Simulation summary

At the PET-OMat-S (machine-learned potential) level, Li4SrCTe (R3m, No. 160) (at p = 9 GPa) (remark: without LO-TO splitting) shows a top optical phonon of 573 cm-1.
At the PET-MAD-S 1.6+D3(BJ) (machine-learned potential) level, potassium tetrafluoroindate (I-4m2, No. 119) (remark: without LO-TO splitting) shows a top optical phonon of 540 cm-1.
At the MACE-MPA-0+D3(BJ) (machine-learned potential) level, Pb3ZnO4 (P4mm, No. 99) (remark: without LO-TO splitting) shows a top optical phonon of 479 cm-1.
According to PBE, rock-salt vanadium(IV) carbide (Fm-3m, No. 225) (remark: without LO-TO splitting) has a top optical phonon of 540 cm-1.
At the LDA level, Ag2H (P-3m1, No. 164) (remark: without LO-TO splitting) shows a top optical phonon of 473 cm-1.
At the PET-OMat-S (machine-learned potential) level, Re3Fe3Pt2 (Amm2) (remark: without LO-TO splitting) shows a top optical phonon of 222 cm-1.
At the PET-OMat-S (machine-learned potential) level, Li2Cd2NAs (R3m) (remark: without LO-TO splitting) shows a top optical phonon of 402 cm-1.
According to vdW-DF-cx, PbGeO2 (P4/nmm, No. 129) (remark: without LO-TO splitting) has a top optical phonon of 500 cm-1.
At the MACE-MPA-0 (machine-learned potential) level, Al2Rh (P4/mmm, No. 123) (remark: without LO-TO splitting) shows a top optical phonon of 341 cm-1.
At the PET-OMAD-S (machine-learned potential) level, Ni2NF (P-4m2, No. 115) (remark: without LO-TO splitting) shows a top optical phonon of 828 cm-1.
According to r2SCAN, AgScO2 (P63/mmc, No. 194) (remark: without LO-TO splitting) has a top optical phonon of 674 cm-1.
At the PET-OMat-S (machine-learned potential) level, VNbTiHfN4 (P2/m, No. 10) (remark: without LO-TO splitting) shows a top optical phonon of 628 cm-1.
At the PET-OMAD-S (machine-learned potential) level, AuNa3Br4 (I4/mmm, No. 139) (remark: without LO-TO splitting) shows a top optical phonon of 166 cm-1.
According to WC, diamond-cubic germanium (Fd-3m, No. 227) (remark: without LO-TO splitting) has a top optical phonon of 286 cm-1. In the lab, it shows a highest zone-centre phonon of 300.7 cm⁻¹ (diamond, single crystal, 298 K, Raman scattering).
According to PET-OMat-S (machine-learned potential), rock-salt lanthanum monophosphide (+2.4% biaxial strain parallel to (001), zero out-of-plane strain) (remark: without LO-TO splitting) has a top optical phonon of 157 cm-1.
According to r2SCAN, HfZnNa2O4 (C2/m, No. 12) (remark: without LO-TO splitting) has a top optical phonon of 619 cm-1.
According to PBEsol, Cd2Cs2Br3Cl3 (R-3m, No. 166) (remark: without LO-TO splitting) has a top optical phonon of 250 cm-1.
According to PET-OMAD-S (machine-learned potential), Al4Ga2NSb5 (P3m1, No. 156) (remark: without LO-TO splitting) has a top optical phonon of 700 cm-1.
At the PBE level, ZnCdO2 (P3m1, No. 156) (under biaxial strain of +2.4% in the (0001) plane) (remark: without LO-TO splitting) shows a top optical phonon of 502 cm-1.
According to SevenNet-l3i5 (machine-learned potential), In3BN4 (P3m1, No. 156) (remark: without LO-TO splitting) has a top optical phonon of 1101 cm-1.
According to PBEsol, InBP2 (P-4m2, No. 115) (remark: without LO-TO splitting) has a top optical phonon of 637 cm-1.
At the PET-OMat-S (machine-learned potential) level, InZr2Hf (Fm-3m, No. 225) (remark: without LO-TO splitting) shows a top optical phonon of 166 cm-1.
According to PBEsol, RuWTa2 (P4/mmm, No. 123) (uniaxial strain ∥ [110]: +3%) (remark: without LO-TO splitting) has a top optical phonon of 209 cm-1.
At the PET-OMAD-S (machine-learned potential) level, Al2GaInSb4 (Pmm2, No. 25) (at p = 1 GPa) (remark: without LO-TO splitting) shows a top optical phonon of 319 cm-1.
According to LDA, wurtzite boron nitride (at p = 4 GPa) (remark: without LO-TO splitting) has a top optical phonon of 1140 cm-1. In experiments on BN (hexagonal layered (h-BN), P63/mmc) at ambient pressure, the highest zone-centre phonon is 1365 cm⁻¹ (powder, Raman spectroscopy).
At the PET-MAD-S 1.6 (machine-learned potential) level, TiCu (R-3m) (remark: without LO-TO splitting) shows a top optical phonon of 264 cm-1.
According to PET-OMat-S (machine-learned potential), NiCoSi4 (P4/mmm, No. 123) (uniaxial strain ∥ [001]: +1%) (remark: without LO-TO splitting) has a top optical phonon of 379 cm-1.
According to PET-MAD-S 1.6 (machine-learned potential), rutile ruthenia (remark: without LO-TO splitting) has a top optical phonon of 698 cm-1. As measured, RuO2 (P42/mnm) has a highest zone-centre phonon of 716 cm⁻¹ (rutile, single crystal, B2g, highest of Raman-active modes only, Raman scattering).
At the PET-MAD-S 1.6 (machine-learned potential) level, NbTa2TiN4 (R3m, No. 160) (remark: without LO-TO splitting) shows a top optical phonon of 589 cm-1.
At the r²SCAN+D4 level, a 2D slab of aluminium nitride (remark: without LO-TO splitting) shows a top optical phonon of 888 cm-1.
According to MACE-MPA-0 (machine-learned potential), yttrium monoaluminate (Cm, No. 8) (remark: without LO-TO splitting) has a top optical phonon of 834 cm-1.
At the PET-OMat-S (machine-learned potential) level, TaWCo6 (P-6m2) (remark: without LO-TO splitting) shows a top optical phonon of 289 cm-1.